With HSEsol, we obtain for NaBC in P63/mmc a calculated smallest direct gap of 1.764 eV.
Calculations on VRuPt2 in P4/mmm (in the VFePt2 lattice) with r²SCAN yield a lowest optical phonon at the zone centre (negative if imaginary) of 45.38 cm⁻¹.
Calculations on In3P2As in Pmn21 with HSE06 yield a calculated band gap of 0.93 eV.
Calculations on CdI2-type SiS2 with PET-OMat-S+D3(BJ) (machine-learned potential) yield a volume of 18.0 Å³ per atom. Experimentally, SiS2 (I-42d) has a volume of 21.34 Å³/atom (diffraction).
Calculations on RuGe in R-3m with optB88-vdW (remark: doubtful: it includes the strain energy of another functional's geometry) yield a formation energy of 0.28 eV per atom.
With PBEsol, we obtain for InAlSe2 in P-1 a formation energy of -0.63 eV per atom.
With optB88-vdW, we obtain for Hf3ZrCN3 in Pmm2 (remark: doubtful: the k-mesh, or the interpolation on it, may be too coarse) a density of states within about 0.2 eV of the Fermi level of 0.299 states/eV per atom.
Calculations on trigonal BaSi2 in P-3m1 (+1.5% (0001) biaxial strain) with r²SCAN yield a resistivity times mean free path, ρλ (in the basal plane) of 25.05 10⁻¹⁶ Ω m², a resistivity times mean free path, ρλ (along c) of 34.68 10⁻¹⁶ Ω m², an energy relative to the unstrained cell of 4.626 meV/atom and a mean in-plane stress, positive in tension of 1.880 GPa.
Calculations on Mo3GeSi2 in P4/mmm with PET-MAD-S 1.6 (machine-learned potential) yield an elastic constant C44 of 119.3 GPa, a Poisson's ratio (Hill average) of 0.354, a longitudinal speed of sound in a polycrystal of 5.881 km/s, a transverse speed of sound in a polycrystal of 2.796 km/s and an elastic Debye temperature of 386.9 K.
Calculations on Zn4SSe3 in P3m1 (-0.5% biaxial strain in the (0001) plane) with GW (G0W0 from HSE06) yield a calculated smallest direct gap of 3.050 eV.
Calculations on CdInAlO4 in Imma with r²SCAN yield a calculated band gap of 2.05 eV.
With HSE06, we obtain for chalcopyrite MgSiP2 in I-42d a calculated smallest direct gap of 2.014 eV. Measurements on it find a band gap of 2.03 eV (chalcopyrite).